Simulation summary

## L12 TaCo3 [Pm-3m]
PET-MAD-S 1.6 (machine-learned potential) results
cell volume per atom: 12 Å³ per atom
experiment: volume 12.36 Å³/atom (diffraction)

## Y2InN3 [P4/mmm, #123]
MACE-MPA-0+D3(BJ) (machine-learned potential) results
cell volume per atom: 14 Å³ per atom

## TaNb5C2N4 [Cm, #8]
PET-OMat-S (machine-learned potential) results
cell volume per atom: 12 Å³ per atom

## NbC [P63/mmc, #194]
PET-MAD-S 1.6 (machine-learned potential) results
cell volume per atom: 11 Å³ per atom
experiment: NbC (Fm-3m): volume 11.16 Å³/atom (diffraction)

## hexagonal Li3Sb [P63/mmc, #194]
DFT (LDA) results
cell volume per atom: 18 Å³ per atom
experiment: volume 19.88 Å³/atom (diffraction)

## In4Ga2Al2Sb3As5 [Cm, #8]
PET-OMAD-S (machine-learned potential) results
cell volume per atom: 28 Å³ per atom

## TiWAl4 [Amm2, #38]
DFT-PBEsol results
cell volume per atom: 15 Å³ per atom

## Sn [I41/amd, #141]
DFT-PBEsol results
cell volume per atom: 35 Å³ per atom
experiment: Sn (I4/mmm): volume 29.51 Å³/atom (diffraction)